Simulation summary

InO7ScSi2 [C2, no. 5] (-1% biaxial strain in the (001) plane) was studied in GGA-PBEsol, where its lattice constant a equals 6.505 Å, its lattice constant b equals 8.496 Å, its lattice constant c equals 4.761 Å, its density equals 4.236 g/cm³, its mean distance to the nearest neighbour equals 1.717 Å and its shortest distance from Sc to its first shell of neighbours equals 2.072 Å.
FeGe2 [Fmmm, no. 69] (-2% biaxial strain in the (001) plane) was studied in GGA-PBEsol, where its lattice constant a equals 4.940 Å, its lattice constant b equals 8.068 Å, its lattice constant c equals 8.082 Å, its density equals 8.293 g/cm³, its mean distance to the nearest neighbour equals 2.480 Å and its shortest distance from Ge to its first shell of neighbours equals 2.484 Å. As measured, unstrained FeGe2 (tetragonal, I4/mcm) has a density of 7.7 g/cm³.
Within GGA-PBE, GeSi7C8 [P3m1] is found to have a lattice constant a of 3.113 Å, a lattice constant c of 20.39 Å, a density of 3.546 g/cm³, a mean distance to the nearest neighbour of 1.901 Å, a shortest distance from Si to its first shell of neighbours of 1.882 Å and a longest distance from Si to its first shell of neighbours of 1.905 Å.
N3Nb2Zr [P-3m1, no. 164] was studied in GGA-PBEsol, where its lattice constant a equals 3.125 Å, its lattice constant c equals 7.683 Å, its density equals 8.153 g/cm³ and its mean distance to the nearest neighbour equals 2.204 Å.
AlCaHfO6Sr [F-43m, no. 216] was studied in GGA-PBE, where its lattice constant a equals 7.901 Å, its density equals 5.780 g/cm³, its mean distance to the nearest neighbour equals 2.091 Å, its shortest distance from O to its first shell of neighbours equals 1.895 Å and its longest distance from O to its first shell of neighbours equals 2.056 Å.
Within LDA, Hg7SeSTe5 [Cm] is found to have a lattice constant a of 19.34 Å, a lattice constant b of 4.476 Å, a lattice constant c of 10.93 Å, a density of 8.138 g/cm³, a mean distance to the nearest neighbour of 2.684 Å and a β of the conventional cell of 111.7 °.
Ni7PdSi8 [Cm, no. 8] was studied in GGA-PBEsol, where its lattice constant a equals 10.36 Å, its lattice constant b equals 6.706 Å, its lattice constant c equals 7.630 Å, its density equals 6.321 g/cm³, its mean distance to the nearest neighbour equals 2.280 Å and its β of the conventional cell equals 132.7 °.
MoS2Se2W [Pm, no. 6] was studied in r2SCAN+D3(BJ), where its lattice constant a equals 5.608 Å, its lattice constant b equals 3.237 Å, its lattice constant c equals 6.600 Å, its density equals 7.253 g/cm³, its mean distance to the nearest neighbour equals 2.444 Å and its β of the conventional cell equals 106.4 °.
Within GGA-PBE, GeN2OSi [Cc, no. 9] is found to have a lattice constant a of 9.210 Å, a lattice constant b of 5.687 Å, a lattice constant c of 5.030 Å, a density of 3.649 g/cm³, a mean distance to the nearest neighbour of 1.707 Å and a β of the conventional cell of 90.71 °.
Hf2Se5Te3Zr2 [Pm, no. 6] (+2.4% biaxial strain in the (100) plane) was studied in PBE+D3(BJ), where its lattice constant a equals 9.005 Å, its lattice constant b equals 3.858 Å, its lattice constant c equals 9.324 Å, its density equals 6.754 g/cm³, its mean distance to the nearest neighbour equals 2.722 Å and its shortest distance from Zr to its first shell of neighbours equals 2.668 Å.
β-BiNbO4 was studied in r²SCAN, where its lattice constant a equals 5.544 Å, its lattice constant b equals 7.652 Å, its lattice constant c equals 7.969 Å, its density equals 7.365 g/cm³ and its mean distance to the nearest neighbour equals 1.976 Å. Experiment gives BiNbO4 (P-1) a = 7.61, b = 5.536, c = 7.919 Å (powder X-ray diffraction, on the paper's own axes). Experiment gives BiNbO4 (phase not stated) a density of 7.297 g/cm³ (from XRD lattice parameters).
GaBAs2 [R3m] (+1.5% biaxial strain in the (0001) plane) was studied in GGA-PBEsol, where its lattice constant a equals 3.746 Å, its lattice constant c equals 18.37 Å, its density equals 5.141 g/cm³, its mean distance to the nearest neighbour equals 2.189 Å, its shortest distance from Ga to its first shell of neighbours equals 2.374 Å and its longest distance from Ga to its first shell of neighbours equals 2.450 Å.
Ag3In4 [I4/mmm, no. 139] was studied in r²SCAN, where its lattice constant a equals 3.356 Å, its lattice constant c equals 27.31 Å, its density equals 8.452 g/cm³, its mean distance to the nearest neighbour equals 3.007 Å, its shortest distance from In to its first shell of neighbours equals 2.961 Å and its longest distance from In to its first shell of neighbours equals 3.367 Å.
Cr2Tl [I4/mmm, no. 139] (+1.5% biaxial strain in the (001) plane) was studied in GGA-PBEsol, where its lattice constant a equals 3.078 Å, its lattice constant c equals 9.345 Å, its density equals 11.57 g/cm³, its mean distance to the nearest neighbour equals 2.551 Å, its shortest distance from Cr to its first shell of neighbours equals 2.407 Å and its longest distance from Cr to its first shell of neighbours equals 2.407 Å.
Within rev-vdW-DF2, SnZnO2 [Pm] (at 1.5 GPa) is found to have a lattice constant a of 4.380 Å, a lattice constant b of 3.303 Å, a lattice constant c of 5.191 Å, a density of 5.223 g/cm³, a mean distance to the nearest neighbour of 1.958 Å and a shortest distance from O to its first shell of neighbours of 1.910 Å.
Within GGA-PBEsol, CoPtSi2 [P21, no. 4] (+0.75% biaxial strain in the (010) plane) is found to have a lattice constant a of 4.593 Å, a lattice constant b of 4.602 Å, a lattice constant c of 4.760 Å, a density of 10.24 g/cm³, a mean distance to the nearest neighbour of 2.363 Å and a shortest distance from Si to its first shell of neighbours of 2.322 Å.
AlIn5P6 [Cm, no. 8] (-1.5% uniaxial strain along [001]) was studied in r²SCAN, where its lattice constant a equals 13.69 Å, its lattice constant b equals 4.142 Å, its lattice constant c equals 11.49 Å, its density equals 4.419 g/cm³, its mean distance to the nearest neighbour equals 2.486 Å and its shortest distance from Al to its first shell of neighbours equals 2.372 Å.
Within GGA-PBE, Al6Se7 [P21/m] (+1% biaxial strain in the (100) plane) is found to have a lattice constant a of 8.835 Å, a lattice constant b of 3.862 Å, a lattice constant c of 17.04 Å, a density of 4.150 g/cm³, a mean distance to the nearest neighbour of 2.551 Å and a shortest distance from Se to its first shell of neighbours of 2.480 Å.
Within GGA-PBE, CaCuOS [Cmcm, no. 63] is found to have a lattice constant a of 3.455 Å, a lattice constant b of 12.64 Å, a lattice constant c of 5.718 Å, a density of 4.035 g/cm³ and a mean distance to the nearest neighbour of 2.189 Å.
Within GGA-PBE, CCrNZr [R3m, no. 160] (at 5 GPa) is found to have a lattice constant a of 3.158 Å, a lattice constant c of 14.68 Å, a density of 6.650 g/cm³, a mean distance to the nearest neighbour of 2.149 Å and a mean distance from the Zr site to its 6 nearest neighbours of 2.259 Å.
Within GGA-PBEsol, ordered Ta1.5Nb0.5O5 [Amm2, no. 38] (-1.2% biaxial strain in the (001) plane) is found to have a lattice constant a of 7.045 Å, a lattice constant b of 7.059 Å, a lattice constant c of 9.543 Å, a density of 5.568 g/cm³, a mean distance to the nearest neighbour of 1.861 Å and a shortest distance from O to its first shell of neighbours of 1.842 Å.
Within GGA-PBE, InGaSc2N4 [R3m] (+1.5% biaxial strain in the (0001) plane) is found to have a lattice constant a of 3.488 Å, a lattice constant c of 33.22 Å, a density of 4.705 g/cm³, a mean distance to the nearest neighbour of 2.078 Å, a shortest distance from Ga to its first shell of neighbours of 1.951 Å and a longest distance from Ga to its first shell of neighbours of 2.098 Å.
OZn was studied in GGA-PBE, where its lattice constant a equals 3.287 Å, its lattice constant c equals 5.306 Å, its density equals 5.444 g/cm³ and its mean distance to the nearest neighbour equals 2.003 Å. In experiments on it, a = 3.252, c = 5.203 Å and the density is 5.68 g/cm³ (zincite, specific gravity).
Within PBE+U, FeInO3Tl [Pnma, no. 62] is found to have a lattice constant a of 12.27 Å, a lattice constant b of 3.934 Å and a lattice constant c of 8.821 Å.
Within GGA-PBE, Zr6Mn7Al16 [Fm-3m] is found to have a lattice constant a of 12.30 Å.
Pb6S5Se [C2/m, no. 12] (+1.5% biaxial strain in the (010) plane) was studied in GGA-PBE, where its lattice constant a equals 7.512 Å, its lattice constant b equals 12.69 Å, its lattice constant c equals 7.513 Å, its density equals 7.295 g/cm³, its mean distance to the nearest neighbour equals 3.011 Å and its shortest distance from S to its first shell of neighbours equals 2.998 Å.
Within GGA-PBE, O3RuSr [P4/mmm, no. 123] is found to have a lattice constant a of 3.994 Å, a lattice constant c of 3.915 Å, a density of 6.293 g/cm³ and a mean distance to the nearest neighbour of 2.141 Å. Experiment gives O3RuSr (orthorhombic perovskite, Pnma) a density of 6518 kg/m³.
GeIn2O7Si [Cm, no. 8] was studied in r²SCAN, where its lattice constant a equals 6.657 Å, its lattice constant b equals 8.746 Å, its lattice constant c equals 4.838 Å, its density equals 5.341 g/cm³, its mean distance to the nearest neighbour equals 1.757 Å and its β of the conventional cell equals 102.4 °.
Within GGA-PBE, hexagonal BaSe3Zr [P63/mmc, no. 194] is found to have a lattice constant a of 7.234 Å, a lattice constant c of 6.432 Å, a density of 5.303 g/cm³ and a mean distance to the nearest neighbour of 2.882 Å.
AsBrCaTi [Pmm2, no. 25] was studied in GGA-PBEsol, where its lattice constant a equals 4.130 Å, its lattice constant b equals 5.348 Å, its lattice constant c equals 4.078 Å, its density equals 4.477 g/cm³ and its mean distance to the nearest neighbour equals 2.678 Å.
BaO6SrZr2 [P4/mmm, no. 123] (+3% biaxial strain in the (001) plane) was studied in r²SCAN, where its lattice constant a equals 4.304 Å, its lattice constant c equals 8.244 Å, its density equals 5.475 g/cm³, its mean distance to the nearest neighbour equals 2.276 Å, its shortest distance from O to its first shell of neighbours equals 2.037 Å and its longest distance from O to its first shell of neighbours equals 2.152 Å.
Within GGA-PBE, CGeSiSn [R3m, no. 160] (-2.4% biaxial strain in the (10-10) plane) is found to have a lattice constant a of 3.760 Å, a lattice constant c of 37.19 Å, a density of 5.193 g/cm³, a mean distance to the nearest neighbour of 2.150 Å, a shortest distance from Si to its first shell of neighbours of 1.898 Å and a longest distance from Si to its first shell of neighbours of 2.368 Å.